{"formula": "beta-indium(II) selenide", "case": "2D form, number of layers: 3", "xc": "PBE+D3(BJ)", "calculated band-gap energy [eV]": 0.83, "lab value": "bulk InSe (P63/mmc): band gap = 1.34 eV (single crystal, 17 K, optical absorption edge)"}
{"formula": "(010)-oriented monoclinic GeSi2N4 surface", "sg": "P21/m", "case": "4.4 Å thick", "xc": "r²SCAN", "calculated band-gap energy [eV]": 0.97}
{"formula": "ZrTiO4", "sg": "Pmn21", "case": "(100) surface, 7.8 Å film", "xc": "PBEsol", "calculated smallest direct gap [eV]": 3.845, "lab value": "bulk ZrTiO4 (alloy, Pbcn): band gap = 3.65 eV (diffuse reflectance at room temperature)"}
{"formula": "3R-MoS2", "sg": "R3m", "xc": "PET-OMat-S+D3(BJ) (machine-learned potential)", "volume [Å^3/atom]": 17.5, "lab value": "volume = 17.73 Å³/atom (diffraction)"}
{"formula": "(110)-oriented tetragonal TiAuAg2 surface", "sg": "P4/mmm", "case": "9.5 Å thick", "xc": "PBE", "magnetization M [μB/atom]": 0.33}
{"formula": "W6Ta", "sg": "P-1", "xc": "PBEsol", "DOS near EF (about ±0.4 eV) [states/eV per atom]": 0.396}
{"formula": "monoclinic GeSi3O8", "sg": "C2/m", "case": "neutral O vacancy (site 1 of 3), calculated in a cell of 36 atoms", "xc": "HSE06@PBE", "calculated largest gap near EF [eV]": 5.277, "calculated energy gap between occupied and unoccupied states [eV]": 5.277}
{"formula": "tetragonal spinel lithium zinc niobate", "xc": "PBE0@PBE", "calculated largest gap near EF [eV]": 5.669, "calculated energy gap between occupied and unoccupied states [eV]": 5.669}
{"formula": "InAl2NP2", "sg": "P3m1", "case": "(11-20) surface, 7.5 Å film", "xc": "HSEsol", "electron affinity χ [eV]": 3.92}
{"formula": "(001)-oriented pyrite iron diselenide surface", "case": "8.6 Å thick", "xc": "PBE", "remark": "doubtful: it includes the strain energy of another functional's geometry", "surface energy per unit area [J/m2]": 1.06}
{"formula": "trigonal Ga2AlAs3", "sg": "P3m1", "case": "Mg replacing Ga (site 3 of 4), 1 of 12 replaced", "xc": "PBE", "lattice constant a [angstrom]": 4.062, "lattice constant c [angstrom]": 20.17, "avg. dopant–NN distance (4 neighbors) [angstrom]": 2.584, "lattice volume change on a per-atom basis [%]": 0.722}
{"formula": "stishovite (SiO2)", "sg": "P42/mnm", "case": "(001) surface, 4.0 Å film", "xc": "r²SCAN+rVV10", "electron affinity χ [eV]": 4.51, "lab value": "SiO2 (amorphous): electron affinity = 0.9 eV (300 K, approximate)"}
{"formula": "cubic Ca4SiBr4", "sg": "P-43m", "xc": "PET-OMAD-S (machine-learned potential)", "GH [GPa]": 5.05, "Young's modulus (Voigt–Reuss–Hill average) [GPa]": 14.29, "elastic tensor component C11 [GPa]": 44.62, "elastic tensor component C12 [GPa]": 20.37, "elastic tensor component C44 [GPa]": 2.54}
{"formula": "orthorhombic HfIr3Rh3As4", "sg": "Amm2", "xc": "PBE", "formation enthalpy [eV per atom]": -0.37}
{"formula": "α-GeTe", "sg": "R3m", "case": "(11-20) surface, 12.5 Å film", "xc": "PBEsol", "E_vac − E_VBM [eV]": 4.68}
{"formula": "Nb2AsP", "sg": "Imm2", "case": "(010) surface, 5.1 Å film", "xc": "PBE", "work function [eV]": 4.39}
{"formula": "(110)-oriented fergusonite yttrium orthoniobate surface", "sg": "C2/c", "case": "4.8 Å thick", "xc": "optB88-vdW", "E_vac − E_VBM [eV]": 6.31}
{"formula": "(010)-oriented orthorhombic AuCuSn2 surface", "sg": "Pnnm", "case": "3.6 Å thick", "xc": "PBEsol", "surface energy per unit area [J/m2]": 0.66}
{"formula": "Ge2AsP", "case": "2D form", "xc": "PBE", "lattice constant a [angstrom]": 3.734, "unit-cell parameter b [angstrom]": 21.83, "vertical height h between the lowest and highest atoms [angstrom]": 5.040}
{"formula": "orthorhombic VOBr (vanadium(III) oxide bromide)", "sg": "Pmmn", "case": "2D form, 1-layer slab", "xc": "PBE+D3(BJ)", "work function [eV]": 4.92}
{"formula": "(11-20)-oriented rhombohedral GeSnSSe surface", "sg": "R3m", "case": "6.0 Å thick", "xc": "PBEsol", "E_vac − E_VBM [eV]": 4.48}
{"formula": "cubic GaAl3N4", "sg": "P-43m", "case": "Zn replacing Al, 1 of 12 replaced", "xc": "PBEsol", "substitution energy [eV]": 4.41}
{"formula": "(001)-oriented orthorhombic ZrTa2Si6 surface", "sg": "C222", "case": "13.4 Å thick", "xc": "MACE-MPA-0 (machine-learned potential)", "surface energy per unit area [J/m2]": 1.99}
{"formula": "(001)-oriented tetragonal MgZnO2 surface", "sg": "I41/amd", "case": "6.4 Å thick", "xc": "PBEsol", "surface energy per unit area [J/m2]": 0.86}
{"formula": "BiAlO3", "sg": "C2/m", "case": "(001) surface, 13.5 Å film", "xc": "revTPSS", "E_vac − E_VBM [eV]": 5.07}
{"formula": "(110)-oriented zincblende cadmium(II) selenide surface", "sg": "F-43m", "case": "6.5 Å thick", "xc": "PBE+D4", "electron affinity χ [eV]": 4.13, "lab value": "CdSe (wurtzite, P63mc): electron affinity = 4.95 eV (300 K)"}
{"formula": "orthorhombic Zr3Ti3NiAl2", "sg": "Amm2", "xc": "SevenNet-0 (machine-learned potential)", "GH [GPa]": 16.49, "Young's modulus (Voigt–Reuss–Hill average) [GPa]": 46.83, "max. Γ phonon freq. (computed cell) [cm⁻¹]": 275.1}
{"formula": "orthorhombic Ba2SrTi3O9", "sg": "Amm2", "case": "N replacing O (site 3 of 5), N doping level: 5.56%", "xc": "rSCAN", "total spin moment per cell [Bohr magnetons]": 1, "maximum atom-resolved spin moment [Bohr magnetons]": 0.546}
{"formula": "(11-20)-oriented rhombohedral Mg2BeCd2Te5 surface", "sg": "R3m", "case": "4.5 Å thick", "xc": "r²SCAN+rVV10", "electron affinity χ [eV]": 3.15}
{"formula": "(11-20)-oriented trigonal Ge3Si surface", "sg": "P3m1", "case": "6.0-Å-thick slab passivated with hydrogen", "xc": "optB88-vdW", "E_vac − E_VBM [eV]": 5.28}
{"formula": "orthorhombic ZrSc2Ru3P3", "sg": "Amm2", "xc": "PBE", "volume [Å^3/atom]": 15.2}
{"formula": "W4S7Te", "sg": "P3m1", "case": "neutral S vacancy (site 7 of 7), 36-atom cell", "xc": "PBE+D3(BJ)", "average outward displacement of the defect's nearest neighbors [angstrom]": -0.033, "largest displacement of a host atom [angstrom]": 0.039}